formula & symmetry & case & experiment & method & remark & result \\
\hline
zinc-blende GaN & F-43m & - & band gap = 3.3 eV (cubic) & PW91 & - & computed band gap 1.55 eV \\
Nb6Fe7 & R-3m & - & - & DFT (r2SCAN) & doubtful & volume 14.5 Å³ per atom \\
Dy2TaNbO8 & P2 & - & - & DFT (PBEsol) & doubtful: the cells may be in different spin or electronic states, so their differences needn't come from the stated change & mean distance from Ta to its 6 nearest neighbours 2.014 Å \\
PbCdSSe & R3m & Bi substituting for Pb, 1 in 7 & - & PBE+D3(BJ) & doubtful: it includes the strain energy of another functional's geometry & substitution energy 0.93 eV \\
ZnCdCu2F8 & I422 & - & - & DFT (PBE) & doubtful: the cell and its end members may not have kept one structure & energy of mixing from CdCuF4 and ZnCuF4 in the I4/mcm structure 4.992 meV/atom \\
orthorhombic Bi2Se3 & Pnma & (0 0 1) surface, 17.1 Å thick & - & DFT (PBE) & - & surface energy 0.21 J/m² \\
WMo3SeTe7 & P3m1 & neutral molybdenum vacancy (V_Mo) (site 1 of 3), 36-atom simulation cell & - & rVV10 & - & mean outward shift of the defect site's first shell of neighbours -0.055 Å; largest shift of a host atom 0.067 Å \\
AgBiOCl2 & Cmcm & - & - & rev-vdW-DF2 & doubtful: differences from other cells or methods may come from unequal k-meshes, smearings or other settings & electron effective mass 0.44 electron masses \\
ZrTiNb2B8 & Cmmm & - & - & revTPSS & doubtful: it includes the strain energy of another functional's geometry & formation energy -0.95 eV per atom \\
PbSnO3 & Cmcm & neutral lead-on-tin antisite (Pb_Sn), 30-atom simulation cell & - & r2SCAN+D3(BJ) & - & mean outward shift of the defect site's first shell of neighbours 0.090 Å; largest shift of a host atom 0.098 Å \\
SiGe & P-6m2 & (11-20) surface, film thickness: 5.9 Å, termination: H & - & PBEsol0 & - & ionization energy 5.82 eV \\
ScTaO4 & I-4m2 & chlorine-on-oxygen substitution (Cl_O) (next to 1 Sc and 2 Ta), site fraction 1/20 & - & SevenNet-0 (machine-learned potential) & - & substitution energy 2.94 eV \\
Zr3Co2Ni2Si5 & Pmm2 & - & - & DFT (PBE) & - & density of states within about 0.4 eV of the Fermi level 0.387 states/eV per atom \\
orthorhombic MgSiN2 & - & (0 1 0) surface, 13.0 Å thick & - & optB88-vdW & - & electron affinity 2.52 eV \\
α-LiAlO2 & - & neutral aluminum vacancy (V_Al), 64-atom supercell, elemental reference states & - & DFT (PBEsol) & - & formation energy 11.99 eV \\
Ta2O5 & Cmmm & (0 1 0) surface, 13.0 Å thick & bulk Ta2O5 (Amm2): band gap = 4.0 eV (powder, diffuse reflectance) & HSE03 & - & computed smallest direct gap 3.156 eV \\
Na2Cu2TeO6 & C2/m & tantalum-on-tellurium substitution (Ta_Te), site fraction 1/4 & - & DFT (PBEsol) & doubtful & substitution energy -5.03 eV \\
YInSc3AlN6 & Cm & - & - & DFT (PBEsol) & - & hole mass (harmonic mean over directions) 0.587 m_e; energy of mixing from Y2Sc3AlN6 and In2Sc3AlN6 in the Cm structure -5.279 meV/atom \\
ZrSeTe & P3m1 & two-dimensional structure, 3-layer-thick film & - & DFT (PBEsol) & doubtful & work function 5.09 eV \\
CoPtCu5 & Cm & - & - & EAM (force field) & - & shear modulus (Hill average) 55.06 GPa; Young's modulus (Hill average) 146.8 GPa; Poisson's ratio (Hill average) 0.333; longitudinal speed of sound in a polycrystal 4.354 km/s; transverse speed of sound in a polycrystal 2.180 km/s; elastic Debye temperature 320.6 K \\
SnGeSe4 & I-4 & neutral Sn vacancy, under +0.8% of biaxial strain in the (001) plane, 30-atom cell, from the pure elements & - & r2SCAN+rVV10 & doubtful: it includes the strain energy of another functional's geometry & formation energy 3.23 eV \\
Hg2ZnTe3 & Imm2 & (0 1 0) surface, 20.6 Å thick & - & HSEsol & - & computed band gap 0.95 eV \\
CuZnSe2 & R3m & (11-20) surface, 5.8 Å thick & - & DFT (PBEsol) & - & surface energy 0.55 J/m² \\
CdZnTe2 & R3m & - & - & DFT (PBEsol) & - & volume 30.7 Å³ per atom \\